Formula & Symmetry & Case & observed & Theory & Remark & Calculated band gap [eV] \\
\hline
MgCuZn4O6 & P3m1 & +3% biaxial strain in the (0001) plane & - & GGA-PBE & - & 0.0 \\
Ni6GeSi5 & Pmm2 & - & - & r²SCAN & - & 0.0 \\
Ni4TiAl3 & Im-3m & - & - & LDA & - & 0.0 \\
orthorhombic ordered Cd$_{0.25}$Hg$_{0.5}$Zn$_{0.25}$S & Amm2 & +3% (100) biaxial strain & - & GGA-PBEsol & doubtful: the gap is so narrow that the bands may be crossed or inverted & 0.1 \\
CoNi3Si4 & Pmc21 & +2.4% biaxial strain in the (001) plane, other dimensions held & - & r²SCAN & - & 0.0 \\
β-Ge3N4 & P63/m & started as P63/m & - & HSE06@PBE & - & 3.6 \\
tetragonal ordered CsPbCl$_{1.5}$Br$_{1.5}$ & P4mm & - & CsPbCl1.5Br1.5 (alloy, Pnma): band gap = 2.72 eV & HSE06@PBE & - & 2.7 \\
tetragonal ordered Sc$_{0.5}$Al$_{0.5}$N & P4/mmm & +3% (100) biaxial strain & - & r²SCAN & - & 1.0 \\
AlGaN2 & P3m1 & -3% biaxial strain in the (11-20) plane & - & LDA & - & 3.1 \\
aluminum antimonide (AlSb) & - & - & band gap = 1.58 eV (zincblende, 300 K) & PW91 & - & 1.2 \\
MgZnF4 & Cmmm & - & - & HSE06@PBE & - & 7.3 \\
HfTa & P4/mmm & - & - & GGA-PBE & - & 0.0 \\